DFT results

r2SCAN run on CuGa5S8 in P-42m finished: Pugh ratio (K/G) = 1.64, longitudinal sound velocity = 4.99 km s⁻¹, transverse elastic wave velocity vt = 2.90 km s⁻¹, Debye-averaged speed of sound = 3.21 km s⁻¹, characteristic Debye temperature Θ = 349 K, theoretical minimum κL = 0.80 W m-1 K-1
r2SCAN run on KBiTe2O8 in C2/c finished: average volume of potassium atoms by Bader partitioning = 19.3 Å3, average volume of bismuth atoms by Bader partitioning = 17.6 Å3, average volume of tellurium atoms by Bader partitioning = 8.8 Å3, average volume of oxygen atoms by Bader partitioning = 14.2 Å3
r2SCAN run on CaYGaGe in Amm2 finished: μ_Y = 0.06 μ_B
r2SCAN run on La3Ir2Pd2Sn4 in Immm finished: electron occupation of the 4d subshell per palladium atom = 9.3, mean energy of the filled palladium 4d states measured from the Fermi level = -3.06 eV, electron occupation of the 5s subshell per tin atom = 1.3, mean energy of the filled tin 5s states measured from the Fermi level = -7.81 eV, electron occupation of the 5p subshell per tin atom = 2.8, mean energy of the filled tin 5p states measured from the Fermi level = -2.73 eV
r2SCAN+U run on Li4MnV3(PO4)4 in Pm finished: density-of-states mass of conduction electrons = 0.45 mₑ, effective density of states for electrons at T = 300 K = 7.7e+18 cm^-3, energy offset of the next same-spin conduction band = 0.37 eV, energy distance to the bottom of the conduction band of opposite spin = 0.03 eV, effective hole mass = 14 mₑ, valence-band density-of-states effective mass = 13 mₑ
r2SCAN run on CeOsGeH2 in Cmcm finished: absolute value of the spin moment μS at the Ce site (SOC included) = 0.74 μ_B, net spin magnetisation including spin-orbit coupling = 0.74 μB per formula unit
r2SCAN run on Mg4Ag2Zn3 in P-3m1 finished: CIE L* = 92, redness (a*) = -1, b* coordinate in CIELAB colour space = -1, CIELAB chroma C* = 2
r2SCAN run on Ca5Rh in C2/m finished: average partial charge on calcium by Bader partitioning = 0.79 e, average partial charge on rhodium by Bader partitioning = -3.52 e
r2SCAN+rVV10 shifted to the HSE06 gap run on BeRe2O8 (beryllium perrhenate) in P-3m1 finished: zero-frequency electronic refractive index = 2.01, high-frequency dielectric constant = 4.05, index of refraction n for 589 nm light = 2.07, long-wavelength birefringence = 0.025, refractive-index anisotropy at 589 nm = 0.026, reciprocal dispersive power = 27
r2SCAN run on Nd3TaO7 in Cmcm finished: average volume per atom = 14.3 Å3/atom; vs measured: Nd3TaO7 (C2221): volume = 14.38 Å³/atom (298 K, diffraction)
r2SCAN run on Ag8Zn2In in C2/m finished: modulus of rigidity = 26.1 GPa, E-modulus = 71.9 GPa, negative ratio of transverse to axial strain = 0.38, calculated density = 9.79 g/cm³, bulk modulus under hydrostatic loading = 98.7 GPa, AU = 3.1
GW (G0W0 from r2SCAN) run on GeVO4 in I41md finished: calculated minimum direct energy gap = 1.78 eV, calculated energy gap including spin-orbit interaction = 1.65 eV, quasiparticle residue at the top of the valence band = 0.69, quasiparticle renormalization factor Z at the CBM = 0.69
HSE06 run on KTi3F9 in C2 finished: calculated band gap = 0.00 eV
HSE06 run on cubic antiperovskite Sr3GeO in Pm-3m finished: calculated minimum direct energy gap = 0.24 eV, calculated energy gap including spin-orbit interaction = 0.18 eV, calculated minimum direct band gap with spin-orbit coupling = 0.18 eV
r2SCAN + SOC run on Ti4Fe in I4/mmm finished: anisotropy constant K = 0.0063 MJ/m³, magnetic anisotropy energy (MAE) = 0.0015 meV per magnetic atom
r2SCAN run on Ti4Nb3Sn in P4/mmm finished: DOS(EF) = 0.78 per eV per atom